Task: estimate the r²SCAN result for A-lanthanum oxide (+1.6% biaxial strain in the (0001) plane).
Answer: lattice constant a 3.994 Å, lattice constant c 5.994 Å, density 6.534 g/cm³, mean distance to the nearest neighbour 2.460 Å, shortest distance from La to its first shell of neighbours 2.391 Å and longest distance from La to its first shell of neighbours 2.735 Å
In experiments on unstrained La2O3 (P-3m1), the density is 6.51 g/cm³ (theoretical full density). In experiments on unstrained La2O3 (hexagonal, P-3m1), a = 3.94, c = 6.13 Å.

Q: What does SevenNet-0 (machine-learned potential) give for NiPdGe (P4/nmm)?
A: The volume is 14 Å³ per atom.

Task: estimate the HSE result for a sheet of PbCdBr4 (+0.5% biaxial strain in its plane).
Answer: theoretical band gap 4.0 eV

Task: estimate the PET-OMAD-S (machine-learned potential) result for Cd2AsCl (R3m, no. 160) (+2.4% biaxial strain in the (0001) plane, other dimensions held).
Answer: lowest optical phonon at the zone centre (negative if imaginary) 17.48 cm⁻¹

Q: What does optB88-vdW give for W2SSe3 (P3m1, no. 156)?
A: The volume is 21 Å³ per atom.

Q: What does MACE-MPA-0 (machine-learned potential) give for La2TiAl3O9 (Cmmm, no. 65) (at 3 GPa)?
A: The volume is 10 Å³ per atom.

Task: estimate the GGA-PBE result for PdCoO2 delafossite (-4.5% uniaxial strain along [1-100]).
Answer: volume 10 Å³ per atom

Q: What does MACE-MPA-0 (machine-learned potential) give for Ag2PdSn (Pm, no. 6)?
A: The volume is 18 Å³ per atom.

Q: What does HSE06@PBE give for CsRbMg2Br6 (P-6m2, no. 187) (on the lattice of CsRbMg2Cl6)?
A: The theoretical smallest direct gap is 5.396 eV.

Task: estimate the GFN1-xTB (tight binding) result for AlInGa2P3As (Pm).
Answer: volume 23 Å³ per atom

Q: What does GGA-PBEsol give for La3Ru4Fe4B6 (Fmm2, no. 42) (+4.5% shear strain between [010] and [100])?
A: The density of states within about 0.4 eV of the Fermi level is 0.754 states/eV per atom, the spin polarisation near the Fermi level is -24.97 %, the largest spin moment on one atom is 1.438 μB, the energy relative to the unstrained cell is 5.845 meV/atom and the shear stress is 3.258 GPa.

Q: What does HSE give for rock-salt strontium telluride (Fm-3m, no. 225)?
A: The theoretical smallest direct gap is 3.245 eV.
Experimentally, SrTe (Fm-3m) has a smallest direct gap of 3.6 eV (optical spectroscopy).

Task: estimate the RPBE result for epsilon-Hf3N2 (+1% uniaxial strain along [0001]).
Answer: density of states within about 0.2 eV of the Fermi level 0.301 states/eV per atom, energy relative to the unstrained cell 1.628 meV/atom and uniaxial stress, positive in tension 3.351 GPa

Task: estimate the DFT-LDA result for delafossite ScCuO2 (R-3m) (at 1.5 GPa).
Answer: electron effective mass 0.64 electron masses

Task: estimate the PET-MAD-S 1.6+D3(BJ) (machine-learned potential) result for In2Ga2SSe3 (P3m1, no. 156).
Answer: volume 26 Å³ per atom

Task: estimate the PBEsol+SOC result for NbSbI (P3m1, no. 156).
Answer: theoretical band gap 0.0 eV

Q: What does LAK give for LiAuI4 (P2_1/c, no. 14) (+1% biaxial strain in the (001) plane)?
A: The hole mass (harmonic mean over directions) is 0.989 m_e.

Q: What does optB88-vdW give for La2PN (P4/mmm)?
A: The formation energy is -1.4 eV per atom.

Task: estimate the GGA-PBE result for KFeTe2 (C2/c, no. 15).
Answer: formation energy -0.5 eV per atom

Q: What does r²SCAN give for SbGa4As5 (I-4, no. 82)?
A: The theoretical band gap is 0.2 eV.

Task: estimate the GGA-PBE result for V2TaNbO8 (C2/m, no. 12) (+1.5% uniaxial strain along [100]).
Answer: density of states within about 0.4 eV of the Fermi level 0.512 states/eV per atom, spin polarisation near the Fermi level 87.14 %, largest spin moment on one atom 1.678 μB, energy relative to the unstrained cell 0.967 meV/atom and uniaxial stress, positive in tension 2.049 GPa

Task: estimate the r²SCAN result for wurtzite silicon carbide (+0.75% biaxial strain in the (0001) plane).
Answer: electron effective mass 0.35 electron masses
In experiments on unstrained SiC (α, wurtzite, P63mc), the electron mass is 0.6 m_e.

Q: What does r²SCAN give for In6As2PSb3 (P31m, no. 157)?
A: The volume is 31 Å³ per atom.

Q: What does GFN1-xTB (tight binding) give for Mo2S3Se (P3m1) (-1% uniaxial strain along [1-100]) (remark: doubtful: it relaxed to a cell whose proportions differ from the given one's by over 8%)?
A: The energy relative to the unstrained cell is 0.775 meV/atom and the uniaxial stress, positive in tension is -1.358 GPa.

Q: What does GGA-PBE give for K2ReI6 (Fm-3m) (remark: not the ground state)?
A: The density is 4.470 g/cm³, the mean distance to the nearest neighbour is 3.038 Å, the lattice constant a is 11.51 Å and the mean distance from the I site to its first shell of neighbours is 2.742 Å.

Q: What does GGA-PBEsol give for LaYSc2O6 (Cm, no. 8) (remark: doubtful)?
A: The hole mass (harmonic mean over directions) is 1.826 m_e.

Q: What does GGA-PBE give for HfWSe5 (Pmn2_1, no. 31) (at 2.5 GPa)?
A: The volume is 29 Å³ per atom.

Q: What does GGA-PBEsol give for IrCo3GeSi3 (R3, no. 146) (+2% uniaxial strain along [11-20])?
A: The lattice constant c is 7.874 Å, the density is 9.320 g/cm³, the mean distance to the nearest neighbour is 2.340 Å, the shortest distance from Co to its first shell of neighbours is 2.323 Å, the longest distance from Co to its first shell of neighbours is 2.849 Å and the mean transverse strain is -0.595 %.

Task: estimate the GGA-PBE result for rutile-type magnesium hydride (at 8 GPa).
Answer: lattice constant a 4.288 Å, lattice constant c 2.939 Å, density 1.618 g/cm³, mean distance to the nearest neighbour 1.847 Å, shortest distance from Mg to its first shell of neighbours 1.847 Å and longest distance from Mg to its first shell of neighbours 1.888 Å
Experimentally, MgH2 (P42/mnm) at ambient pressure has a density of 1.4 g/cm³. Experimentally, MgH2 (tetragonal, P42/mnm) at ambient pressure has a = 4.517, c = 3.02 Å.

Task: estimate the SevenNet-l3i5 (machine-learned potential) result for Bi2OSeCl2 (P-4m2, no. 115) (on the lattice of Bi2OSCl2) (remark: without LO-TO splitting).
Answer: highest zone-center phonon 260 cm⁻¹

Task: estimate the GGA-PBEsol result for Sc3AlO6 (R3).
Answer: theoretical band gap 4.4 eV

Q: What does GGA-PBEsol give for TaHfW2N4 (Cm)?
A: The density of states within about 0.4 eV of the Fermi level is 0.263 states/eV per atom and the energy relative to the Pmm2 order with 44% unlike pairs is -3.339 meV/atom.